Benchmark for C2H6Br2SSe (P21/c)

Volume
- measured: 14.88 Å³/atom (100 K, diffraction)
- calculated, rVV10: 15.02 Å³/atom
- calculated, r²SCAN+D3(BJ): 14.98 Å³/atom
- calculated, r²SCAN+rVV10: 14.81 Å³/atom
- calculated, r²SCAN+D3(BJ)-ATM: 15.15 Å³/atom
- calculated, HSE06+D3(BJ): 14.71 Å³/atom